Calculated properties

Zn2ZrF8 in C2/m, (100) surface, 9.4 Å film by DFT-PBEsol → EA 3.43 eV
delta-Ni$_3$Nb by DFT-PBEsol → formation energy -0.33 eV/atom; vs experimental value: formation enthalpy = -130 kJ/mol (give or take 0.049, by calorimetry)
orthorhombic TlAg$_2$AsS$_4$ in I222, no. 23, (010) face, 10.2 Å film by DFT-r2SCAN → average nearest-neighbour interatomic distance 2.399 Å, extent of the slab's atomic coordinates along the surface normal 9.560 Å, minimum atomic pair distance r$_{min}$ 2.157 Å
tetragonal Ni$_3$Pt$_4$Fe in P4mm, no. 99, neutral Fe-on-Pt antisite (next to 4 Fe, 4 Ni and 4 Pt), 32-atom cell by DFT-PBEsol → DOS within ~0.4 eV of E$_F$ 1.206 states/eV per atom, degree of spin polarisation around E$_F$ -33.82 %, total spin moment per cell 27.05 Bohr magnetons, maximum local spin moment 2.998 Bohr magnetons
monoclinic Al$_5$As$_3$PSb in Cm, no. 8 by DFT-r2SCAN → calculated density 3.613 g/cm^3, average nearest-neighbour interatomic distance 2.446 Å, unit-cell parameter a 21.07 Å, lattice constant b 4.053 Å, c 5.730 Å, ∠(a, c) of the conventional cell 105.8 degrees
GaPd$_2$Y, (100)-oriented film, about 7 Å thick, with Al for the outermost Ga by DFT-HSE06 → electron work function 4.25 eV
tetragonal AgHfGe$_2$ in P4/nmm, no. 129, (101) face, 10.7 Å film by DFT-HSE06 → DOS within ~0.2 eV of E$_F$ 0.469 states/eV per atom
tetragonal Pd$_5$MgTe in P4/mmm, no. 123, Cl dopant on a Te site, 1 in 4 by DFT-PBEsol → DOS within ~0.4 eV of E$_F$ 0.379 states/eV per atom
monoclinic HfSSe in C2/c, no. 15, two-dimensional crystal, 1 layer by DFT (LDA) → EA 5.30 eV
monoclinic Ba$_4$GeTeI$_2$ in P2/m, no. 10 by r2SCAN+D3(BJ)+SOC → calculated HOMO-LUMO gap 0.157 eV
rhombohedral Al$_3$CuNi in R3m, no. 160, neutral Cu-on-Ni antisite, 35-atom cell by DFT-r2SCAN → average outward breathing displacement of the defect's nearest neighbours 0.016 Å, largest atomic shift in the host crystal 0.048 Å
trigonal Rh$_7$Ir$_2$ in P$\bar{3}$1m, no. 162, (11$\bar{2}$0) face, 4.6 Å film by DFT-PBEsol → surface energy γ 2.87 J/m2
trigonal VMoTe$_4$ in P$\bar{3}$m1, no. 164, Al dopant on a vanadium site, 1 in 6 by r2SCAN+rVV10 (remark: doubtful: the moment doesn't fit the electron count, so bands are partly filled on this k-mesh) → total spin moment per cell 5.875 Bohr magnetons, maximum local spin moment 1.552 Bohr magnetons
hexagonal Pd$_3$V in P6$_3$/mmc, no. 194, In dopant on a Pd site, 1 in 18 by DFT-r2SCAN → DOS within ~0.4 eV of E$_F$ 0.774 states/eV per atom, degree of spin polarisation around E$_F$ 57.27 %, total spin moment per cell 10.42 Bohr magnetons, maximum local spin moment 1.814 Bohr magnetons
MgCdZnTe3 in Cm, (010) surface, 6.7 Å film by mBEEF → EA 3.46 eV
CsCl-type NpTe, (110) face, 10.4 Å film by PBEsol+SOC → electron work function 3.32 eV
InAg$_2$Sr$_2$, (101)-oriented film, about 9 Å thick (on the ordered crystal's own axes), with Na for the outermost Sr by HISS → calculated bandgap 0.00 eV
orthorhombic Al$_4$RhCoIr in Amm2, no. 38 by DFT-HSE06 → volume 14.0 A^3/atom
In4SeS7 in Cm by rVV10 → VRH shear modulus G 14.90 GPa, E$_{VRH}$ 39.52 GPa, largest normal-mode wavenumber at the simulation cell's Brillouin-zone center 452.0 1/cm, mixing enthalpy with respect to C2/m InSe$_2$ and C2/m InS$_2$ 7.029 meV per atom, ν (Hill average) 0.326
orthorhombic ZrCa$_2$O$_4$ in Pbam, no. 55, (010) face, 4.9 Å film by MACE-MPA-0 (machine-learned potential) → surface energy γ 1.08 J/m2
tetragonal Sn$_4$Ti$_2$SrBaO$_{12}$ in I4mm, no. 107 by DFT-r2SCAN → volume 13.1 A^3/atom
tetragonal AlAgAu$_2$ in P4/mmm, no. 123 by r2SCAN+D3(BJ) (remark: doubtful) → avg. Fermi velocity v$_F$ 10.20 10⁵ m/s
tetragonal CoIr$_2$ in I4/mmm, no. 139, (110) face, 9.4 Å film by DFT-r2SCAN → surface energy γ 2.97 J/m2
rhombohedral BiAg$_2$LiCl$_6$ in R3, no. 146, neutral Li-on-Ag antisite (site 1 of 2), 30-atom cell by DFT (LDA) → calculated largest gap near E$_F$ 2.753 eV, calculated HOMO-LUMO gap 2.753 eV
monoclinic Au$_5$V in P2/m, no. 10 by DFT-HSE06 → magnetization M 0.48 μB per atom
Mo4S3Te5 in P1, Se substituting for S (site 1 of 3), 1 in 6 by LAK → calculated largest gap near E$_F$ 0.523 eV, calculated HOMO-LUMO gap 0.523 eV
NaMg2InSe4 in I-42m, (100) surface, 6.2 Å film by DFT-r2SCAN → surface energy γ 0.61 J/m2
monoclinic Zr$_4$N$_5$ in C2/m, no. 12, neutral N vacancy (6-fold site), 27-atom cell, N-rich by DFT-PBEsol → energy of formation 3.85 eV
monoclinic Ga$_3$P$_2$As in Cc, no. 9, neutral As-on-Ga antisite (site 2 of 3), 36-atom cell, from the pure elements by DFT-HSE06 (remark: doubtful: it includes the strain energy of another functional's geometry) → energy of formation 2.89 eV
hexagonal Ag$_2$Ba$_2$AsSb in P$\bar{6}$m2, no. 187, (11$\bar{2}$0) face, 7.0 Å film by SG4 → EA 3.49 eV
LiSbS in P21/m, (010) surface, 15.2 Å film by DFT-HSE06 (remark: doubtful) → electron work function 4.26 eV
tetragonal RhK$_4$O$_5$ in I4, no. 79 by DFT-HSE06 → calculated largest gap near E$_F$ 1.978 eV, calculated HOMO-LUMO gap 1.978 eV, maximum local spin moment 1.308 Bohr magnetons